DFT results

Calculations on CuAu-type InGaP2 with PBE yield a conduction-band effective mass of 0.06 m_0. Experiment gives InGaP2 (alloy, F-43m) an electron mass of 0.092 m_e (film, optically detected cyclotron resonance).
With GFN1-xTB (tight binding), we obtain for orthorhombic HfTi3O8 (Cmmm) (+1.5% equibiaxial strain in (010)) (remark: doubtful) a conduction-band effective mass of 1.46 m_0.
With vdW-DF-C09, we obtain for antifluorite Li2Se (Fm-3m) (remark: without LO-TO splitting) an ω_max(Γ) of 370 1/cm.
With r2SCAN, we obtain for orthorhombic Ti3MoSi8 (Amm2) a volume per atom of 14.1 Å^3/atom.
With r2SCAN, we obtain for hexagonal titanium (P6/mmm) (remark: without LO-TO splitting) an ω_max(Γ) of 235 1/cm.
With PBEsol, we obtain for cubic perovskite barium metatitanate (uniaxial strain ε = -0.5% along [110]) (remark: without LO-TO splitting) an ω_max(Γ) of 471 1/cm. Experiment gives unstrained BaTiO3 (P4mm) a highest zone-centre phonon of 515 cm⁻¹ (single crystal, Raman).
With PBEsol, we obtain for L12 ScPt3 a DOS near EF (about ±0.2 eV) of 0.670 states/eV per atom and a Fermi velocity averaged over the Fermi surface of 3.938 10⁵ m/s.
With PBEsol, we obtain for YAlO3 (R-3c) (+2% biaxial strain in the (0001) plane) a volume per atom of 10.4 Å^3/atom. Experimentally, unstrained YAlO3 (P63/mmc) has a volume of 12.34 Å³/atom (diffraction).
Calculations on monoclinic Al5InN4As2 (Cm) (uniaxial strain ε = -2.4% along [001]) with PBEsol yield a volume per atom of 14.5 Å^3/atom.
Calculations on cubic spinel CuRh2O4 (-0.5% equibiaxial strain in (001)) with MACE-MPA-0 (machine-learned potential) yield a ΔE vs. the undeformed cell of 0.143 meV/atom and an average in-plane stress (σxx + σyy)/2 (tensile > 0) of -0.387 GPa.
Calculations on orthorhombic TaTi2VSi4 (Pmm2) with PBEsol yield a ΔEf of -0.46 eV per atom.
With rigid-ion Morse (force field), we obtain for tetragonal MgZnO2 (P-4m2) (+4.5% [100]/[001] shear strain) a ΔE vs. the undeformed cell of 4.712 meV/atom and a tangential stress of 2.783 GPa.
Calculations on WZ gallium monoarsenide (-1.2% equibiaxial strain in (0001)) with PBE yield a (0001) out-of-plane strain of 0.419 %.
Calculations on a 2D sheet of Bi2Br3I3 (ΔL/L0 = +4.8% along the in-plane direction orthogonal to a shortest lattice vector, other dimensions clamped) with HSE06@PBE (remark: doubtful) yield a conduction band minimum below the vacuum level of 4.02 eV.
Calculations on rhombohedral ZrTi2Nb2N5 (R3m) (uniaxial strain ε = -2.4% along [0001]) with r2SCAN yield a ΔE vs. the undeformed cell of 5.300 meV/atom and an axial stress under uniaxial loading (tensile positive) of -6.476 GPa.
With PBE, we obtain for 4H-ZnSe (P63mc) (remark: doubtful) a mean electronic dielectric constant ε∞ of 7.292 and a mean long-wavelength refractive index of 2.700. Experiment gives ZnSe (F-43m) an electronic permittivity of 6.1 (300 K) and a refractive index of 2.4 (infrared).